Computed values

Task: estimate the PET-OMat-S (machine-learned potential) result for cubic Ag (space group Im-3m, #229).
Answer: volume 17.9 Å³/atom
Measurements on Ag (Fm-3m) find a volume of 16.87 Å³/atom (diffraction).

Task: estimate the HSE06 result for tetragonal BaCrS₂ (space group P4/nmm, #129).
Answer: largest spin moment on one atom 3.503 μB

Task: estimate the N12 result for tetragonal perovskite SrNbO₃ (space group I4/mcm, #140).
Answer: density of states within about 0.2 eV of the Fermi level 0.280 states/eV per atom

Q: What does PBEsol give for the tetragonal MnAuAg(110) surface (space group I4mm, #107) (11.8 Å slab) (remark: doubtful)?
A: The density of states within about 0.2 eV of the Fermi level is 0.448 states/eV per atom.

Q: What does optB88-vdW give for orthorhombic Zr₃Pt₃AlGa₂ (space group Amm2, #38)?
A: The density of states within about 0.4 eV of the Fermi level is 0.397 states/eV per atom.

Q: What does PBEsol give for a neutral Pt vacancy defect (site 3 of 4) in tetragonal Zr₂MnPt₉ (space group P4/mmm, #123) (simulation box of 24 atoms)?
A: The density of states within about 0.4 eV of the Fermi level is 0.541 states/eV per atom, the spin polarisation near the Fermi level is 21.02 %, the net spin moment of the cell is 8.955 μB and the largest spin moment on one atom is 3.981 μB.

Q: What does PET-MAD-S 1.6 (machine-learned potential) give for rhombohedral Sc₄AgZn₂Al (space group R-3m, #166)?
A: The elastic constant C44 is 38.07 GPa, the Poisson's ratio (Hill average) is 0.257, the longitudinal speed of sound in a polycrystal is 5.213 km/s, the transverse speed of sound in a polycrystal is 2.983 km/s and the elastic Debye temperature is 368.6 K.

Task: estimate the HSE03 result for a (100)-oriented film of Nb₄SiBi₂ (thickness: approx. 10 Å, indexing: ordered cell, substitution: V for outermost Nb).
Answer: density of states within about 0.2 eV of the Fermi level 0.420 states/eV per atom, spin polarisation near the Fermi level -30.86 % and largest spin moment on one atom 1.696 μB